Computed values

Task: estimate the PET-OMat-S (machine-learned potential) result for BeSiSb2 (Amm2).
Answer: formation energy 0.14 eV per atom

Task: estimate the DFT (PBEsol) result for Pt2Fe3 (I4/mmm).
Answer: formation energy -0.07 eV per atom

Q: What does r2SCAN meta-GGA give for InZn4Cu5 (P4/mmm)?
A: The formation energy is -0.06 eV per atom.

Q: What does DFT (PBEsol) give for AgMg2BaSi (I4mm)?
A: The formation energy is -0.31 eV per atom.

Task: estimate the PET-OMat-S (machine-learned potential) result for W2Cu5Pt7Ni2 (I-42m).
Answer: formation energy -0.07 eV per atom

Task: estimate the PET-MAD-S 1.6 (machine-learned potential) result for Na2PbSiSe4 (I-42m).
Answer: formation energy -0.83 eV per atom

Q: What does r2SCAN meta-GGA give for Fe2MnNi (Fm-3m)?
A: The formation energy is 0.11 eV per atom.

Q: What does DFT (PBEsol) give for AgHg2GaS2Se2 (Cm)?
A: The formation energy is -0.27 eV per atom.

Q: What does OFR2 give for PSe2 (R-3m) (remark: doubtful: it includes the strain energy of another functional's geometry)?
A: The formation energy is 0.01 eV per atom.

Q: What does r2SCAN meta-GGA give for ordered FeNi6In0.5Ga0.5 (I4/mmm) (remark: doubtful: it includes the strain energy of another functional's geometry)?
A: The formation energy is -0.14 eV per atom.

Task: estimate the N12 result for rock-salt strontia (Fm-3m).
Answer: formation energy -2.62 eV per atom
Measurements on it find a formation enthalpy of -592 kJ/mol (298 K, Kubaschewski thermochemical tables).

Task: estimate the DFT-LDA result for ordered GaPSe1.5Te1.5 (P2/m).
Answer: formation energy -0.10 eV per atom

Task: estimate the rev-vdW-DF2 result for ordered Hf0.5Zr0.5VSe4 (P2/m).
Answer: formation energy -0.98 eV per atom

Q: What does r2SCAN+D3(BJ) give for Sn3CdO4 (I4mm)?
A: The formation energy is -1.30 eV per atom.

Task: estimate the HSE06 hybrid DFT result for Ta3W2Mo4 (P-3m1).
Answer: formation energy -0.15 eV per atom

Task: estimate the vdW-DF2 result for Ta2HgO6 (P4_2/mnm) (remark: doubtful: it includes the strain energy of another functional's geometry).
Answer: formation energy -2.54 eV per atom

Task: estimate the MACE-MPA-0 (machine-learned potential) result for SnGa2NiAg2La3 (Imm2).
Answer: formation energy -0.51 eV per atom

Task: estimate the DFT (PBEsol) result for Ru2Ni (C2/m).
Answer: formation energy 0.16 eV per atom

Task: estimate the DFT (PBEsol) result for URh2Si2 (I4/mmm).
Answer: formation energy -0.81 eV per atom

Task: estimate the DFT-LDA result for Cu2HPTe4 (P1) (remark: doubtful).
Answer: formation energy 0.18 eV per atom

Q: What does DFT-LDA give for cesium monoxide (Pnnm) (remark: doubtful: it includes the strain energy of another functional's geometry)?
A: The formation energy is -1.20 eV per atom.
Measurements on Cs2O (R-3m) find a formation enthalpy of -82.1 kcal/mol, or -1.19 eV/atom (298 K).

Task: estimate the DFT-LDA result for TaYN2O (P4mm) (remark: doubtful: it relaxed to a cell whose proportions differ from the given one's by over 8%).
Answer: formation energy -2.19 eV per atom

Task: estimate the DFT (PBEsol) result for RuTi6TeSe (P-62c).
Answer: formation energy -0.57 eV per atom

Q: What does r2SCAN meta-GGA give for Co8W3Ti (P-4m2)?
A: The formation energy is 0.02 eV per atom.